{"compound": "ordered Mg0.125Zn0.875O", "space_group": "Cm", "system": "biaxially strained by -1.6% in the (100) plane", "method": "PBEsol", "electron band mass [m0]": 0.17}
{"compound": "Cu2 Ni5 Ti1", "space_group": "I4/mmm", "method": "HSE12", "volume [Å^3/atom]": 11.2}
{"compound": "inverse Heusler Mn2CoAl", "space_group": "F-43m", "experiment": "saturation moment per atom = 0.5 μB (inverse Heusler)", "method": "r2SCAN", "magnetization M [μB/atom]": 2.00}
{"compound": "monoclinic benzene (C6H6)", "system": "biaxially strained by +1.5% in the (001) plane", "method": "rVV10", "computed smallest valence-to-conduction band gap at the same k-point [eV]": 4.143}
{"compound": "C1 In2 S1", "space_group": "I-42d", "method": "HSEsol", "electron band mass [m0]": 0.12}
{"compound": "C8H12S4", "space_group": "P-1", "system": "at a pressure of 4.5 GPa", "method": "HSE06+D3", "lattice parameter a [Å]": 6.137, "cell parameter along the b axis [Å]": 5.991, "c-axis lattice parameter [Å]": 6.750, "ρ [g/cm3]": 1.820, "mean nearest-neighbour distance [Å]": 1.245, "distance from carbon to the closest atom in its first coordination shell [Å]": 1.086}
{"compound": "C3H3BrO2", "space_group": "Cmc2_1", "system": "at a pressure of 4 GPa", "experiment": "C3H3BrO2 (Cmc21) at ambient pressure: volume = 12.60 Å³/atom (291 K, diffraction)", "method": "HSE06+D3", "volume [Å^3/atom]": 10.2}
{"compound": "Hf1 N3 V2", "space_group": "P2_1/m", "method": "MACE-MPA-0 (machine-learned potential)", "polycrystalline shear modulus in the Voigt-Reuss-Hill approximation [GPa]": 89.11, "aggregate Young's modulus Y (VRH) [GPa]": 232.5, "Poisson's ratio (Voigt–Reuss–Hill average)": 0.304, "longitudinal acoustic velocity (polycrystalline average) [km s⁻¹]": 5.917, "v_t (polycrystal) [km s⁻¹]": 3.138, "elastic-constant Debye temperature T_D [K]": 486.9}